DFT results

1. cubic ordered Sn0.5Si0.5O2 (F-43m, #216): LAK ΔE_f -2.23 eV atom⁻¹
2. hexagonal ordered Si0.5Sn0.5 (P63/mmc, #194): DFT (PBE) (remark: doubtful: it includes the strain energy of another functional's geometry) ΔE_f 0.41 eV atom⁻¹
3. orthorhombic ScTaO4 (Cmc21, #36): DFT (r2SCAN) ΔE_f -3.36 eV atom⁻¹
4. monoclinic Pb2ZnS2Se (Cm, #8): PET-OMat-S (machine-learned potential) (remark: doubtful: the cell's symmetry or starting geometry may have kept it from a lower structure) ΔE_f -0.49 eV atom⁻¹
5. cubic Hf6GaPb (Pm-3, #200): DFT (PBE) ΔE_f -0.08 eV atom⁻¹
6. tetragonal ordered GaP0.5As0.5 (P-4m2, #115): DFT (r2SCAN) ΔE_f -0.48 eV atom⁻¹
7. tetragonal SrPbZr2O6 (P4/mmm, #123): DFT (r2SCAN) ΔE_f -3.10 eV atom⁻¹
8. rhombohedral ordered PbS0.5Se0.5 (R-3m, #166): DFT (PBEsol) ΔE_f -0.55 eV atom⁻¹
9. monoclinic RuCo2PtSi8 (P2/m, #10): DFT (PBE) (remark: doubtful: it includes the strain energy of another functional's geometry) ΔE_f -0.40 eV atom⁻¹
10. cubic CsPbI3: DFT (r2SCAN) ΔE_f -1.31 eV atom⁻¹ [observed: CsPbI3 (Pnma): formation enthalpy -538.9 kJ/mol (solution calorimetry in DMSO)]
11. cubic CdAg2Sn (F-43m, #216): DFT-LDA (remark: doubtful: it includes the strain energy of another functional's geometry) ΔE_f 0.11 eV atom⁻¹
12. W3NbS8 (P-6m2): PBE+D3(BJ) ΔE_f -0.99 eV atom⁻¹
13. monoclinic Ca2ZrRuO6 (C2/m, #12): DFT (PBE) ΔE_f -2.55 eV atom⁻¹
14. hexagonal GaBNSb (P-6m2, #187): PBE+D3(BJ) ΔE_f 0.68 eV atom⁻¹
15. rhombohedral CoCdSi2As2 (R3m, #160): SevenNet-l3i5 (machine-learned potential) ΔE_f -0.08 eV atom⁻¹
16. tetragonal SrSnNb2O6 (P4/mmm, #123): DFT (PBEsol) ΔE_f -2.50 eV atom⁻¹
17. orthorhombic Cu2Pt (Immm, #71): SCAN (remark: doubtful: it includes the strain energy of another functional's geometry) ΔE_f -0.17 eV atom⁻¹
18. monoclinic GeSi5C5Sn (Cm, #8): DFT (r2SCAN) (remark: doubtful: it includes the strain energy of another functional's geometry) ΔE_f 0.22 eV atom⁻¹
19. monoclinic Ga6AlN2As5 (Cm, #8): DFT (PBE) ΔE_f -0.24 eV atom⁻¹
20. monoclinic ScCu3In2O6 (C2/m, #12): DFT (r2SCAN) ΔE_f -1.73 eV atom⁻¹
21. A15 V3Si (Pm-3n, #223): DFT (PBEsol) (remark: doubtful: it includes the strain energy of another functional's geometry) ΔE_f -0.50 eV atom⁻¹ [observed: formation enthalpy -185.6 kJ/mol, or -0.4809 eV/atom (powder, calorimetry)]
22. trigonal HfSi3C2Ge2 (P3m1, #156): DFT (PBE) (remark: doubtful: it includes the strain energy of another functional's geometry) ΔE_f 0.16 eV atom⁻¹
23. SbAl3P3As (Pmm2): DFT-LDA (remark: doubtful: it includes the strain energy of another functional's geometry) ΔE_f -0.20 eV atom⁻¹
24. monoclinic ZrMo3Te8 (Pm, #6): rVV10 ΔE_f -0.27 eV atom⁻¹
25. cubic GePb7 (P-43m, #215): PET-OMAD-S (machine-learned potential) ΔE_f 0.27 eV atom⁻¹
26. Cd5ZnSe6 (P-3m1): PET-OMAD-S (machine-learned potential) ΔE_f -0.45 eV atom⁻¹
27. hexagonal ZrAg3B2 (P6/mmm, #191): DFT (PBEsol) ΔE_f 0.48 eV atom⁻¹
28. monoclinic ScYGaN3 (Cm, #8): DFT (r2SCAN) (remark: doubtful: it includes the strain energy of another functional's geometry) ΔE_f -1.38 eV atom⁻¹
29. tetragonal NaZnSb (P4/nmm, #129): PET-OMAD-S (machine-learned potential) ΔE_f -0.29 eV atom⁻¹
30. Nd2Ni7P4 (Pmn21): DFT (PBE) ΔE_f -0.86 eV atom⁻¹
31. Zr2N2O (I4/mmm): DFT (PBEsol) ΔE_f -2.38 eV atom⁻¹
32. trigonal ordered ZrS1.5Se0.5 (P3m1, #156): optB88-vdW (remark: doubtful: it includes the strain energy of another functional's geometry) ΔE_f -1.71 eV atom⁻¹